Within r2SCAN+D3(BJ), InAl5P2As4 in P3m1 (-0.5% (0001) biaxial strain) is found to have an onset energy of strong light absorption (abs. coeff. 10/μm) of 3.024 eV, an optical reflectance for 589 nm light of 28.23 %, a refractive index at 589 nm of 3.266, an extinction coefficient k at 589 nm of 0.070, a refractive index at 193 nm of 1.525 and an extinction coefficient k at 193 nm of 2.826.
Within DFT (PBEsol), SnBi2HfO6 in R3 is found to have a static dielectric constant ε0 of 60.7.
rhombohedral WS2 was studied in DFT-LDA, where its mh* (harmonic average over directions) equals 0.731 m_0. In the lab, WS2 (single layer, P63/mmc) shows a hole mass of 0.4 m_e (monolayer, film, 110 K, ARPES).
CeCo3B2 in P6/mmm (+2% (0001) biaxial strain) was studied in LAK, where its electronic density of states near the Fermi level (within about 0.2 eV) equals 0.528 states/eV per atom.